{"formula": "BaCu₂SiS₄", "sg": "I222, orthorhombic", "xc": "r2SCAN+rVV10", "mean atomic volume [Å3/atom]": 21.7}
{"formula": "Zr₂Ta₂WC₅", "sg": "P6₃/mmc, hexagonal", "xc": "r2SCAN meta-GGA", "mean atomic volume [Å3/atom]": 11.6}
{"formula": "Li₃AlP₂", "sg": "I4̄2d, tetragonal", "xc": "LAK", "mean atomic volume [Å3/atom]": 16.2}
{"formula": "zirconium(IV) nitride", "sg": "I4̄3d, cubic", "xc": "DFT (PBE)", "mean atomic volume [Å3/atom]": 16.0}
{"formula": "RbU₂Se₆", "sg": "Immm, orthorhombic", "xc": "r2SCAN meta-GGA", "mean atomic volume [Å3/atom]": 28.8}
{"formula": "Ni₂Sn₃As₃", "sg": "R3̄, rhombohedral", "case": "spin-unpolarized", "xc": "r2SCAN meta-GGA", "mean atomic volume [Å3/atom]": 20.7}
{"formula": "AgMgPt₂O₆", "sg": "Cmmm, orthorhombic", "xc": "r2SCAN meta-GGA", "mean atomic volume [Å3/atom]": 11.5}
{"formula": "Rb2Nb3Cl9", "sg": "C2/m", "xc": "r2SCAN+rVV10", "mean atomic volume [Å3/atom]": 26.1}
{"formula": "CsY(SeO3)2", "sg": "P63mc", "xc": "DFT (PBE)", "mean atomic volume [Å3/atom]": 22.1, "lab value": "CsY(SeO3)2 (Pa-3): volume 17.10 Å³/atom (298 K, diffraction)"}
{"formula": "Cs₂Li₂TiSe₄", "sg": "P4₂/mcm, tetragonal", "xc": "r2SCAN+rVV10", "mean atomic volume [Å3/atom]": 29.7}
{"formula": "lithium perrhenate", "sg": "Cmcm, orthorhombic", "xc": "r2SCAN+rVV10", "mean atomic volume [Å3/atom]": 12.8, "lab value": "LiReO4 (P-1): volume 14.47 Å³/atom (diffraction)"}
{"formula": "LaHfNbO₆", "sg": "P312, trigonal", "xc": "DFT (PBE)", "mean atomic volume [Å3/atom]": 14.6}
{"formula": "CsLaCdTe₃", "sg": "Cmcm, orthorhombic", "xc": "r2SCAN meta-GGA", "mean atomic volume [Å3/atom]": 41.0, "lab value": "volume 39.28 Å³/atom (293 K, diffraction)"}
{"formula": "NdMg₃", "sg": "R3̄m, rhombohedral", "case": "spin-unpolarized", "xc": "DFT (PBE)", "mean atomic volume [Å3/atom]": 26.5, "lab value": "NdMg3 (Fm-3m): volume 25.23 Å³/atom (diffraction)"}
{"formula": "La₅Pb₃", "sg": "P6₃/mcm, hexagonal", "xc": "r2SCAN meta-GGA", "mean atomic volume [Å3/atom]": 35.6}
{"formula": "Ni₂PdO₃", "sg": "P3̄m1, trigonal", "xc": "r2SCAN+U+rVV10", "mean atomic volume [Å3/atom]": 9.8}
{"formula": "BaPd₃Ga₂", "sg": "P6/mmm, hexagonal", "xc": "r2SCAN meta-GGA", "mean atomic volume [Å3/atom]": 19.3}
{"formula": "Ho₅Pd₂Bi", "sg": "I4/mcm, tetragonal", "xc": "r2SCAN meta-GGA", "mean atomic volume [Å3/atom]": 25.5}
{"formula": "Cd₄GaSbTe₄", "sg": "R3m, rhombohedral", "xc": "r2SCAN+D3", "mean atomic volume [Å3/atom]": 33.3}
{"formula": "titanium(III) oxyfluoride", "sg": "I4₁md, tetragonal", "xc": "r2SCAN meta-GGA", "mean atomic volume [Å3/atom]": 12.6}
{"formula": "2H-molybdenum ditelluride", "sg": "P6₃/mmc, hexagonal", "xc": "r2SCAN+D4", "mean atomic volume [Å3/atom]": 25.9, "lab value": "volume 24.96 Å³/atom (diffraction)"}
{"formula": "CsMgFeF₆", "sg": "Imma, orthorhombic", "xc": "r2SCAN+U", "mean atomic volume [Å3/atom]": 15.4}
{"formula": "Lu₂Tl₃", "sg": "Fdd2, orthorhombic", "xc": "r2SCAN meta-GGA", "mean atomic volume [Å3/atom]": 25.7}
{"formula": "FeOF", "sg": "Pmn21", "xc": "r2SCAN+rVV10", "mean atomic volume [Å3/atom]": 10.8}
{"formula": "Ti₂Ga", "sg": "P6₃/mmc, hexagonal", "xc": "DFT (PBE)", "mean atomic volume [Å3/atom]": 16.2, "lab value": "volume 16.15 Å³/atom (diffraction)"}
{"formula": "CsCr₃TeO₈", "sg": "C2/m, monoclinic", "xc": "r2SCAN+U", "mean atomic volume [Å3/atom]": 17.3}
{"formula": "potassium yttrium tetrafluoride", "sg": "P4/mmm, tetragonal", "case": "spin-unpolarized", "xc": "DFT (PBE)", "mean atomic volume [Å3/atom]": 15.7, "lab value": "KYF4 (P32): volume 16.39 Å³/atom (293 K, diffraction)"}
{"formula": "CaCdGe", "sg": "P6̄2m, hexagonal", "xc": "r2SCAN meta-GGA", "mean atomic volume [Å3/atom]": 23.0}
{"formula": "alabandite (manganese sulfide)", "xc": "r2SCAN+rVV10", "mean atomic volume [Å3/atom]": 17.0, "lab value": "volume 17.82 Å³/atom (diffraction)"}
{"formula": "Mg₇Al₂O₁₀", "sg": "P2/m, monoclinic", "xc": "r2SCANh", "mean atomic volume [Å3/atom]": 9.2}
{"formula": "RbBaBiF₆", "sg": "P3, trigonal", "xc": "HSE06 hybrid DFT", "mean atomic volume [Å3/atom]": 17.6}
{"formula": "Eu2TiN3H", "sg": "Immm", "xc": "r2SCAN meta-GGA", "mean atomic volume [Å3/atom]": 12.7}